We ran HSE06+D3(BJ)-ATM on a neutral vacant oxygen site (VO) (3-fold site) in M-yttrium niobate (supercell of 24 atoms) and found that its computed widest gap in the density of states around EF is 3.249 eV and its computed HOMO-LUMO gap is 1.857 eV. In the lab, undoped YNbO4 (C2/c) shows a band gap of 4.4 eV (transmittance).
When the (100) surface of ThPd2Si2 (I4/mmm) (6.3 Å film) is calculated with LDA, the surface energy per unit area is 1.92 J/m^2.
We ran r2SCAN on a (11-20)-oriented surface of Ga2NAs (R3m, no. 160) (5.4 Å thick film) and found that its CBM depth below vacuum is 4.59 eV.
When WMo3SeTe7 (P3m1, no. 156) is calculated with HSE06@PBE, the computed widest gap in the density of states around EF is 0.903 eV and the computed HOMO-LUMO gap is 0.903 eV.
We ran PBEsol on zinc-blende GaN (F-43m) and found that its cell volume per atom is 11.4 Å3/atom. In experiments on GaN (P63mc), the volume is 11.52 Å³/atom (diffraction).
When VSnS4 (P2/m, no. 10) is calculated with PBE+D3(BJ), the density of electronic states g(E) within roughly 0.2 eV on either side of the Fermi level is 0.446 states/eV per atom, the spin polarization near EF is 58.80 % and the max. atomic spin moment ms is 0.798 μB.
When TaNbAl6 (C2/m) is calculated with PBEsol, the cell volume per atom is 15.6 Å3/atom.
We ran WC on a (0001) film of Bi (about 8 Å thick, with In for the outermost Bi) and found that its density of electronic states g(E) within roughly 0.2 eV on either side of the Fermi level is 0.544 states/eV per atom.
When a neutral Li vacancy (next to 4 Au and 4 Li) in Li2AuGe (F-43m) (32-atom cell) is calculated with LAK, the density of electronic states g(E) within roughly 0.4 eV on either side of the Fermi level is 0.257 states/eV per atom.
When a (11-20)-oriented surface of GeSi3 (R3m, no. 160) (H-capped slab of thickness 7.8 Å) is calculated with HSE06@PBE, the computed band-gap energy is 1.83 eV.
When a neutral vacant tungsten site (VW) in WTi3C4 (R-3m, no. 166) (supercell of 32 atoms) is calculated with PBEsol, the density of electronic states g(E) within roughly 0.4 eV on either side of the Fermi level is 0.258 states/eV per atom.
We ran PBEsol on a (10-10)-oriented surface of MoIr (R-3m, no. 166) (3.9 Å thick film) and found that its surface energy per unit area is 3.06 J/m^2.
When a (100)-oriented surface of PtNiSi2 (Pmn21, no. 31) (5.3 Å thick film) is calculated with PBE, the density of electronic states g(E) within roughly 0.2 eV on either side of the Fermi level is 0.462 states/eV per atom.
We ran HSE06@PBE on neutral aluminum on the indium site (AlIn) in InGa2AlP4 (P-4m2, no. 115) (supercell of 32 atoms) and found that its computed widest gap in the density of states around EF is 2.211 eV and its computed HOMO-LUMO gap is 2.211 eV.
We ran PBEsol on HfGeSi4N8 (I-4, no. 82) (remark: doubtful: the cell and its end members may not have kept one structure) and found that its mixing energy relative to GeSi2N4 and HfSi2N4 in the I-42d structure is 69.86 meV per atom.
We ran PBEsol on a (111)-oriented surface of L12 NbRu3 (Pm-3m, no. 221) (6.7 Å thick film) and found that its work function φ is 4.82 eV.